Computed values

At the HSE06 level, AlNb₄Mo₅ (No. 123) shows a calculated band gap of 0.00 eV.
According to HSE06, ScIn₂YN₄ (No. 25) has a calculated band gap of 1.87 eV.
At the LDA level, HfVS₃Te (No. 156) (+3% biaxial strain in the (0001) plane) shows a calculated band gap of 0.00 eV.
According to HSE03, Mo₂Co₅Rh (No. 38) has a calculated band gap of 0.00 eV.
At the HSE06 level, Ta5VCr2 (I4/mmm) (+1.5% biaxial strain in the (110) plane) shows a calculated band gap of 0.00 eV.
At the r²SCAN+SOC level, ordered RhPdSb₀.₅As₀.₅ (No. 99) (+2% uniaxial strain along [110]) shows a calculated band gap of 0.00 eV.
At the PBEsol+DMFT level, NaPbCoH6 (F-43m) shows a calculated band gap of 1.29 eV.
At the revPBE0 level, Zn₃Al₂S₅Se (No. 146) (+3% biaxial strain in the (0001) plane) shows a calculated band gap of 3.87 eV.
According to HSE06, Cs2CaMn2Te4 (C2/m) has a calculated band gap of 2.84 eV.
According to r²SCAN, Sc₅Sb₄S (No. 71) (-2.4% uniaxial strain along [010]) has a calculated band gap of 0.00 eV.
According to HSE06, Cd₂Pb₃S₃Se₂ (No. 166) (on the lattice of Mg2Pb3S3Se2) has a calculated band gap of 1.20 eV.
At the PBEsol+DMFT level, CrPt3 (I4/mmm) (on the lattice of CrAu3) shows a calculated band gap of 0.00 eV.
At the optPBE-vdW level, NbW2Se2Te4 (P3m1) shows a calculated band gap of 0.00 eV.
At the PBEsol+DMFT level, CrBiO₃ (No. 221) (on the lattice of TiBiO3) shows a calculated band gap of 0.83 eV. In the lab, unstrained CrBiO3 (monoclinic distorted perovskite, C2/c) shows a band gap of 1.4 eV (powder, soft X-ray emission and absorption).
At the BEEF-vdW level, Ag2CuPO4 (P1) (+1.6% uniaxial strain along [001], other dimensions held) shows a calculated band gap of 0.58 eV.
According to r²SCAN, Mg₄PdPt₂ (No. 166) has a calculated band gap of 0.00 eV.